Calculated properties

When BaPbAg2Te2F2 (space group #99) is calculated with GW (G₀W₀@PBEsol), the calculated band gap is 1.56 eV.

When CrCu7 (space group #225) is calculated with MACE-MPA-0 (machine-learned potential), the lowest optical phonon at the zone centre (negative if imaginary) is 86.47 cm⁻¹.

We ran r2SCAN+D3(BJ) on C12H16CdN2Se8 (space group #12) (remark: doubtful) and found that its hole mass (harmonic mean over directions) is 1.723 m_e.

When HfFe4Cu (space group #216) is calculated with optB88-vdW (remark: doubtful: it includes the strain energy of another functional's geometry), the formation energy is -0.10 eV/atom.

We ran HSE on MoCoSi (space group F-43m) and found that its calculated band gap is 0.00 eV.

When RbNiF6 (space group #166) is calculated with r²SCAN, the calculated band gap is 0.00 eV.

We ran GGA-PBEsol on ordered Cs1.5Rb0.25K0.25CuP (space group #8) and found that its mean distance from the Cu site to its 2 nearest neighbours is 2.217 Å.

When a two-dimensional (2D) nanosheet of ordered SnSe0.75Te1.25 is calculated with r²SCAN, the mean distance to the nearest neighbour is 2.826 Å, the height between the outermost atoms is 3.655 Å, the lattice constant a is 4.017 Å, the lattice constant b is 13.92 Å and the mean distance from the Sn site to its 6 nearest neighbours is 2.868 Å.

We ran GGA-PBEsol on WNi2 (space group Cmcm) (+1% biaxial strain in the (001) plane) and found that its volume is 12.2 Å³/atom.

We ran SOGGA on Ta3CrAl2C2 (space group #156) (+2% biaxial strain in the (0001) plane) and found that its volume is 13.6 Å³/atom.

When a sheet of NbS2 (+2% uniaxial strain in its plane, at right angles to a shortest lattice vector) is calculated with rVV10 (remark: without LO-TO splitting), the highest zone-center phonon is 375 cm-1.

When Ru2Co3Si10 (space group #166) is calculated with r²SCAN, the density of states within about 0.4 eV of the Fermi level is 0.367 states/eV per atom.

We ran r²SCAN on Hg3Zn2CdSe3Te3 (space group #8) and found that its volume is 30.1 Å³/atom.

We ran MS0 on Pd2Al3 (space group #194) and found that its calculated band gap is 0.00 eV.

We ran HSE on Mo2GaC (space group #166) and found that its density of states within about 0.2 eV of the Fermi level is 0.777 states/eV per atom and its mean Fermi velocity is 4.504 10⁵ m/s.

When NaAlSe2 (space group #122) is calculated with r²SCAN, the volume is 26.2 Å³/atom. In the lab, NaAlSe2 (C2/c) shows a volume of 24.88 Å³/atom (diffraction).

When Y2SnGeO7 (space group Cm) is calculated with r²SCAN, the volume is 14.9 Å³/atom.

We ran r2SCANh on K2NiF4-type barium orthostannate (+2% uniaxial strain along [110]) and found that its onset of strong absorption (10 per μm) is 5.072 eV, its reflectance at 589 nm is 10.59 %, its refractive index at 589 nm is 1.964, its extinction coefficient at 589 nm is 0.000, its refractive index at 193 nm is 2.425 and its extinction coefficient at 193 nm is 0.442.

When Sr4MgSe5 (space group I4/mmm) is calculated with HSE, the density is 4.402 g/cm³, the mean distance to the nearest neighbour is 2.951 Å, the lattice constant a is 4.368 Å, the lattice constant c is 30.43 Å and the mean distance from the Se site to its 6 nearest neighbours is 3.074 Å.

When VMnCoNi (space group #47) is calculated with r²SCAN (remark: doubtful: it relaxed to a cell whose proportions differ from the given one's by over 8%), the orbital moment of the most magnetic element is 0.015 μB, the Poisson's ratio (Hill average) is 0.273, the longitudinal speed of sound in a polycrystal is 5.821 km/s, the transverse speed of sound in a polycrystal is 3.254 km/s and the elastic Debye temperature is 473.4 K.

When PbSn4S5 (space group R-3m) is calculated with PET-MAD-S 1.6 (machine-learned potential) (remark: without LO-TO splitting), the highest zone-center phonon is 237 cm-1.

When TiFe4Zn (space group F-43m) (+1.6% biaxial strain in the (110) plane) is calculated with r²SCAN (remark: doubtful), the magnetic moment is 1.12 μB/atom.

When BiSF (space group #186) is calculated with PET-MAD-S 1.6+D3(BJ) (machine-learned potential), the shear modulus (Hill average) is 20.90 GPa, the Young's modulus (Hill average) is 55.44 GPa, the elastic constant C11 is 108.6 GPa, the elastic constant C12 is 46.78 GPa, the elastic constant C13 is 36.11 GPa and the elastic constant C33 is 55.94 GPa.

We ran MACE-MPA-0 (machine-learned potential) on VCrPt6 (space group #187) and found that its lowest optical phonon at the zone centre (negative if imaginary) is 48.76 cm⁻¹.